- BeHgZnS3 (Imm2), (100) surface, 3.7 Å film: HSE06 theoretical lowest direct band-gap energy E_dir 2.803 eV
- palladium(II) selenide (PdSe) (P42/mmc), (101) facet, 12.7 Å film: HSE06 (remark: doubtful) theoretical lowest direct band-gap energy E_dir 0.964 eV
- TaVMo2O11 (R3m), free-standing 2D crystal, 2 layers: HSE06+D3 theoretical lowest direct band-gap energy E_dir 2.036 eV
- ZrPd2O6 (P-31m): PBEsol theoretical lowest direct band-gap energy E_dir 1.187 eV
- SnZrS3 (Pnma): HSE06 theoretical lowest direct band-gap energy E_dir 1.721 eV; vs measured: band gap 1.16 eV (powder, optical measurement)
- CdInSbSe, (11-20) film, about 9 Å thick (on the ordered crystal's own axes), with As for the outermost Sb: mTASK theoretical lowest direct band-gap energy E_dir 2.097 eV
- LaAuSn (F-43m), (110) surface, 4.9 Å film: r2SCAN theoretical lowest direct band-gap energy E_dir 0.565 eV
- ZrTiO4 (P21), (001) surface, 15.3 Å film: SCAN theoretical lowest direct band-gap energy E_dir 2.841 eV; vs measured: bulk ZrTiO4 (alloy, Pbcn): band gap 3.65 eV (diffuse reflectance at room temperature)